Simulation summary

- ilmenite-type magnesium metagermanate: r²SCAN bulk modulus 188 GPa; vs expt.: bulk modulus = 195 GPa (ilmenite)
- cobalt aluminide (space group P2₁3): PET-OMAD-S (machine-learned potential) bulk modulus 173 GPa; vs expt.: CoAl (Pm-3m): bulk modulus = 162 GPa
- rock-salt titanium nitride (space group Fm3̄m): r²SCAN bulk modulus 297 GPa; vs expt.: bulk modulus = 318 GPa (rock-salt)
- GaAl4Sb5 (space group Cm): MACE-MPA-0 (machine-learned potential) bulk modulus 53 GPa
- Zr4CdAlC2 (space group P-6m2): MACE-MPA-0 (machine-learned potential) bulk modulus 110 GPa
- Cu2 Ni1 Pt1 (space group C2/m): PET-OMat-S (machine-learned potential) bulk modulus 183 GPa
- Ti4CN3 (space group C2/m): PET-OMat-S (machine-learned potential) bulk modulus 262 GPa
- O2 Sc2 Te1 (space group I4/mmm): GGA-PBE bulk modulus 90 GPa
- N8 Sc7 Y1 (space group P2/m): PET-OMat-S (machine-learned potential) bulk modulus 187 GPa
- Al1 Fe2 Mo1 (space group Fm3̄m): revPBE (remark: not the ground state) bulk modulus 215 GPa
- Ge4S7Se (space group R3m): GGA-PBE bulk modulus 49 GPa
- ZnGeN2 (space group R3m): SevenNet-0 (machine-learned potential) bulk modulus 156 GPa
- O3 S1 Sn2 (space group R3̄m): MACE-MPA-0 (machine-learned potential) bulk modulus 64 GPa
- YV3O6 (space group R3): PET-OMat-S (machine-learned potential) bulk modulus 173 GPa
- Al1 In2 N3 (space group P3m1): PET-OMat-S (machine-learned potential) bulk modulus 136 GPa
- As2 Ga1 In3 Sb2 (space group R3m): vdW-DF-cx bulk modulus 48 GPa
- CsCl-type VFe: PET-OMat-S (machine-learned potential) bulk modulus 207 GPa; vs expt.: bulk modulus = 176 GPa (ultrasonic pulse-echo)
- Ga5AlSbAs5 (space group Pm): PET-OMat-S (machine-learned potential) bulk modulus 56 GPa
- wurtzite silicon carbide: optB88-vdW bulk modulus 212 GPa; vs expt.: SiC (phase not stated): bulk modulus = 224 GPa
- C2 Hf1 Si1 (space group P6₃mc): SevenNet-l3i5 (machine-learned potential) bulk modulus 164 GPa
- Hf1 Si5 W3 (space group Cm): MACE-MPA-0 (machine-learned potential) bulk modulus 225 GPa
- O6 Ru1 Sr2 Zr1 (space group P4/mmm): MACE-MPA-0 (machine-learned potential) bulk modulus 156 GPa
- BN (space group Fm-3m): PET-OMAD-S (machine-learned potential) bulk modulus 372 GPa; vs expt.: BN (F-43m): bulk modulus = 377 GPa (synchrotron powder diffraction in a diamond anvil cell to 66 GPa)
- Al1 N2 Y1 (space group R3̄m): PET-MAD-S 1.6 (machine-learned potential) bulk modulus 185 GPa